Calculated properties

CsGeI$_{2}$Br in No. 47, (001) in-plane biaxial strain of -0.8%
functional: LDA (VWN)
theoretical smallest direct gap: 1.665 eV

Ba$_{4}$Hf$_{3}$ZrO$_{10}$S$_{2}$ in No. 99, (001) in-plane biaxial strain of -1%
functional: HSE06@PBE
theoretical smallest direct gap: 3.695 eV

SrAl$_{2}$PbO$_{6}$ in No. 44
functional: HSEsol
theoretical smallest direct gap: 1.289 eV

ordered In$_{0.75}$Ga$_{0.25}$P in No. 215, uniaxial strain ∥ [110]: -3%
functional: PBE0@PBE
theoretical smallest direct gap: 1.842 eV
measured: In0.75Ga0.25P (P63mc): band gap = 1.6 eV (nanostructure, 10 K, photoluminescence assigned to band-to-band emission)

ordered AlSe$_{0.5}$S$_{0.5}$ in No. 164
functional: vdW-DF
theoretical smallest direct gap: 2.575 eV

Sn$_{2}$CSiO$_{8}$ in No. 5
functional: PBE
theoretical smallest direct gap: 2.499 eV

WSTe in No. 160
functional: HSEsol
theoretical smallest direct gap: 1.967 eV

BeSe in No. 136
functional: HSE06@PBE
theoretical smallest direct gap: 4.309 eV
measured: BeSe (zincblende, F-43m): smallest direct gap = 5.5 eV (direct gap at zone centre)

MoSSe, sheet, +1% biaxial strain in its plane
functional: GFN1-xTB (tight binding)
theoretical smallest direct gap: 1.256 eV

ZnTe
functional: SCAN
theoretical smallest direct gap: 1.653 eV
measured: band gap = 2.25 eV (zinc blende)

HfSnO$_{4}$ in No. 65, uniaxial strain ∥ [100]: +1.2%
functional: optB88-vdW
theoretical smallest direct gap: 2.054 eV

NaSbSSe in No. 160
functional: HSE06@PBE
theoretical smallest direct gap: 1.669 eV

ordered Sn$_{0.25}$Ge$_{0.75}$Se in No. 6, uniaxial strain ∥ [010]: +1.5%, transverse dimensions constant
functional: rev-vdW-DF2
theoretical smallest direct gap: 0.773 eV

MgZnSnO$_{4}$ in No. 74, (001) in-plane biaxial strain of +2.4%
functional: PBEsol
theoretical smallest direct gap: 0.810 eV

Ba$_{4}$Nb$_{2}$O$_{9}$ in No. 164
functional: HSE06@PBE
theoretical smallest direct gap: 4.874 eV

Zr$_{3}$Sn$_{3}$N$_{8}$ in No. 166
functional: LDA (VWN)
theoretical smallest direct gap: 1.695 eV

Rb3TiF7 in P4/mbm, -1.5% uniaxial strain along [100]
functional: rSCAN
theoretical smallest direct gap: 3.704 eV

SrPbHf$_{2}$O$_{6}$ in No. 38, uniaxial strain ∥ [010]: -0.8%
functional: r2SCAN+rVV10
theoretical smallest direct gap: 3.973 eV

ScSbSeTe$_{2}$, ultrathin sheet
functional: revPBE
theoretical smallest direct gap: 1.022 eV

Cu$_{2}$CdSnO$_{4}$ in No. 12
functional: HSE03
theoretical smallest direct gap: 1.601 eV

ordered Ge$_{0.75}$Si$_{0.25}$ in No. 187
functional: HSE06
theoretical smallest direct gap: 0.957 eV

InGa$_{2}$Al$_{2}$N$_{5}$ in No. 8
functional: PBEsol+D3(BJ)
theoretical smallest direct gap: 1.697 eV

InAlO$_{3}$ in No. 8, (010) in-plane biaxial strain of +0.8%
functional: HSE06@PBE
theoretical smallest direct gap: 3.643 eV

hexagonal BN, uniaxial strain ∥ [11$\bar{2}$0]: -2.4%
functional: LDA
theoretical smallest direct gap: 3.406 eV
measured: BN (hexagonal (layered), P63/mmc): smallest direct gap = 6.42 eV (film, 300 K, photocurrent excitation spectroscopy)